First-principles data

In3Ga4AlAs8 in Pm / PET-OMat-S (machine-learned potential) / volume per atom 25.9 Å3/atom
CdSbO2F in P21/m, -2% [010] uniaxial strain / SevenNet-l3i5+D3(BJ) (machine-learned potential) / volume per atom 15.6 Å3/atom
mercury sulfide in R3m / r2SCAN / volume per atom 26.1 Å3/atom; vs measured: HgS (F-43m): volume = 25.05 Å³/atom (diffraction)
ZrHfSi in I4/mmm / PBEsol / volume per atom 18.7 Å3/atom
TiAlCu3 in R3m, R3m ordering, 57% unlike pairs / r2SCAN / volume per atom 13.2 Å3/atom
C2H4Sb4 in Cc, pressure: 1.5 GPa / rVV10 / volume per atom 17.4 Å3/atom
TiRuPt2Si5 in P3m1 / r2SCAN / volume per atom 15.9 Å3/atom
Pb4Hg3S6Se in R3m / PET-OMat-S (machine-learned potential) / volume per atom 32.3 Å3/atom
Mo2GaC MAX phase in P63/mmc / PBEsol / volume per atom 13.0 Å3/atom
Ge3S2Te4 in P3m1 / LDA / volume per atom 23.7 Å3/atom
C4H4N8O2 in P21/c, +2.4% [001] uniaxial strain / r2SCAN+D3(BJ) / volume per atom 9.8 Å3/atom; vs measured: unstrained C4H4N8O2 (P21/c): volume = 10.03 Å³/atom (153 K, diffraction)
Ta5W4Ru in P4/mmm / HSE06 / volume per atom 16.5 Å3/atom
Zr2VSi2 in P4/mbm / r2SCAN / volume per atom 16.9 Å3/atom
barium calcium tungstate in C2/m / HSE06 / volume per atom 14.8 Å3/atom; vs measured: Ba2CaWO6 (I4/m): volume = 14.81 Å³/atom (diffraction)
SrCoCuGa2 in P4/mmm / r2SCAN / volume per atom 19.4 Å3/atom
Sc2Rh4Pd2B in I4/mmm / r2SCAN / volume per atom 14.3 Å3/atom